tetragonal Sr2CaSnO (P4/mmm, #123)
functional: BLYP
remark: without LO-TO splitting
top optical phonon: 261 cm-1

hexagonal LaCdGa (P63/mmc, #194)
functional: PET-OMat-S (machine-learned potential)
remark: without LO-TO splitting
top optical phonon: 170 cm-1

orthorhombic Mn3NiAl4 (Pmmm, #47)
functional: PET-OMat-S (machine-learned potential)
remark: without LO-TO splitting
top optical phonon: 377 cm-1

BaCd2P2 (P-3m1)
functional: DFT-PBEsol
remark: without LO-TO splitting
top optical phonon: 258 cm-1
experiment: highest zone-centre phonon = 262 cm⁻¹ (powder, Raman)

ScRe5 (C2/m)
functional: MACE-MPA-0 (machine-learned potential)
remark: without LO-TO splitting
top optical phonon: 292 cm-1

tetragonal BaSr4Mg4 (I4/mmm, #139)
functional: DFT-PBEsol
remark: without LO-TO splitting
top optical phonon: 180 cm-1

trigonal Co2SeS (P-3m1, #164)
functional: MACE-MPA-0 (machine-learned potential)
remark: without LO-TO splitting
top optical phonon: 238 cm-1

trigonal MgZn2SeTe2 (P3m1, #156)
functional: PET-OMAD-S (machine-learned potential)
remark: without LO-TO splitting
top optical phonon: 303 cm-1

orthorhombic HfWV2Si4 (Pmm2, #25)
functional: DFT-PBEsol
remark: without LO-TO splitting
top optical phonon: 427 cm-1

tetragonal HfNiGe (P4/nmm, #129)
functional: MACE-MPA-0 (machine-learned potential)
remark: without LO-TO splitting
top optical phonon: 226 cm-1

tetragonal Ba2CdGa7 (P-4m2, #115)
functional: PET-OMat-S (machine-learned potential)
remark: without LO-TO splitting
top optical phonon: 177 cm-1

ZnSc2GeN4 (I-42m)
functional: DFT-HSE06
remark: without LO-TO splitting
top optical phonon: 726 cm-1

orthorhombic Ce5P4S (Immm, #71)
functional: PET-OMat-S (machine-learned potential)
remark: without LO-TO splitting
top optical phonon: 259 cm-1

cubic TiTaMo4 (F-43m, #216)
functional: SevenNet-0 (machine-learned potential)
remark: without LO-TO splitting
top optical phonon: 262 cm-1

monoclinic C2H7ClN4O5 (P21/c, #14), P = 6 GPa
functional: PET-OMat-S+D3(BJ) (machine-learned potential)
remark: without LO-TO splitting
top optical phonon: 3578 cm-1

hexagonal YNi2Ge (P63/mmc, #194)
functional: PET-OMat-S (machine-learned potential)
remark: without LO-TO splitting
top optical phonon: 237 cm-1

monoclinic C5H8F4N2O (C2/c, #15), P = 1.5 GPa
functional: r²SCAN+D3(BJ)
remark: without LO-TO splitting
top optical phonon: 3138 cm-1

hexagonal LaCuGe (P-6m2, #187)
functional: DFT-r2SCAN
remark: without LO-TO splitting
top optical phonon: 213 cm-1

cubic SnNi3S4 (P-43m, #215)
functional: DFT-PBEsol
remark: without LO-TO splitting
top optical phonon: 332 cm-1

orthorhombic Zr4Ga3Al (Pmm2, #25)
functional: PET-OMat-S (machine-learned potential)
remark: without LO-TO splitting
top optical phonon: 349 cm-1

rhombohedral HgMg3Se2Te2 (R3m, #160)
functional: MACE-MPA-0 (machine-learned potential)
remark: without LO-TO splitting
top optical phonon: 276 cm-1

Ta7Pd6 (R-3m)
functional: MACE-MPA-0 (machine-learned potential)
remark: without LO-TO splitting
top optical phonon: 316 cm-1

orthorhombic MnNi7 (Cmmm, #65)
functional: PET-OMat-S (machine-learned potential)
remark: without LO-TO splitting
top optical phonon: 283 cm-1

tetragonal Cs2NaNbOH5 (I4mm, #107)
functional: SevenNet-0 (machine-learned potential)
remark: without LO-TO splitting
top optical phonon: 1735 cm-1